DFT results

Within PET-OMat-S+D3(BJ) (machine-learned potential), Mo2SSe3 (P-6m2) is found to have an enthalpy of formation of -0.8 eV/atom.

Within PBE, Ga2InAs2Sb (P3m1) is found to have an enthalpy of formation of -0.2 eV/atom.

PtTlRbI6 (F-43m) was studied in PBE (remark: doubtful: it includes the strain energy of another functional's geometry), where its enthalpy of formation equals -0.7 eV/atom.

Within SevenNet-0 (machine-learned potential), a 2D sheet of ScSnSbTe4 is found to have an enthalpy of formation of -0.6 eV/atom.

Within PBEsol, Sn4Pd (Ccce) is found to have an enthalpy of formation of -0.3 eV/atom. Experimentally, it has a formation enthalpy of -135 kJ/mol.

Within r2SCAN, Hf2LaNaO6 (P4/mmm) is found to have an enthalpy of formation of -3.6 eV/atom.

RuCoGeSi (P4mm) was studied in LDA, where its enthalpy of formation equals -0.2 eV/atom.

Within MACE-MPA-0 (machine-learned potential), zinc-blende TiC (F-43m) is found to have an enthalpy of formation of -0.2 eV/atom. As measured, TiC (B1, Fm-3m) has a formation enthalpy of -43.9 kcal/mol (298 K).